{"compound": "Al₃.₇₇₈Bi₀.₂₂₂C₃", "space_group": "R3̄m, no. 166", "system": "statistically disordered mixed crystal", "method": "DFT-r2SCAN", "remark": "The cell didn't keep the structure that is given, since its atoms moved up to 1.0 Å from their sites, so its values are those of a distorted form", "volume [Å³ per atom]": 12.0}
{"compound": "tetragonal InLaO", "space_group": "P4/nmm, no. 129", "method": "DFT-r2SCAN", "volume [Å³ per atom]": 23.9}
{"compound": "orthorhombic Si₂ON₂", "space_group": "Cmc2₁, no. 36", "method": "DFT-r2SCAN", "volume [Å³ per atom]": 11.9, "experiment": "volume 11.82 Å³/atom (diffraction)"}
{"compound": "monoclinic NpGeBr₆", "space_group": "C2/m, no. 12", "method": "r²SCAN+rVV10", "volume [Å³ per atom]": 32.5}
{"compound": "rhombohedral Sn₂CdAs₂", "space_group": "R3̄m, no. 166", "method": "r²SCAN+rVV10", "volume [Å³ per atom]": 24.2}
{"compound": "Zr₅Ge₀.₇₅Sb₂.₂₅", "space_group": "P6₃/mcm, no. 193", "system": "statistically disordered mixed crystal", "method": "DFT-r2SCAN", "volume [Å³ per atom]": 21.9}
{"compound": "Mg₀.₂₃₃Ca₀.₇₆₇CN₂", "space_group": "R3̄m, no. 166", "system": "statistically disordered mixed crystal", "method": "DFT-r2SCAN", "volume [Å³ per atom]": 13.5}
{"compound": "AgIn₀.₅As₀.₅Se₂", "space_group": "R3̄m, no. 166", "system": "statistically disordered mixed crystal", "method": "DFT-r2SCAN", "volume [Å³ per atom]": 22.7}
{"compound": "A15 HgZr₃", "method": "DFT-r2SCAN", "volume [Å³ per atom]": 21.8, "experiment": "volume 21.48 Å³/atom (diffraction)"}
{"compound": "Sc₀.₇₅Ti₀.₂₅Pd₂In", "space_group": "Fm3̄m, no. 225", "system": "statistically disordered mixed crystal", "method": "DFT-r2SCAN", "volume [Å³ per atom]": 17.2}
{"compound": "orthorhombic Nb₂BaO₆", "space_group": "Pbam, no. 55", "method": "DFT-r2SCAN", "volume [Å³ per atom]": 13.9, "experiment": "Nb2BaO6 (P21/c): volume 13.86 Å³/atom (diffraction)"}
{"compound": "Ga₀.₅Rh₁.₅O₃", "space_group": "R3̄c, no. 167", "system": "statistically disordered mixed crystal", "method": "DFT-r2SCAN", "volume [Å³ per atom]": 10.4}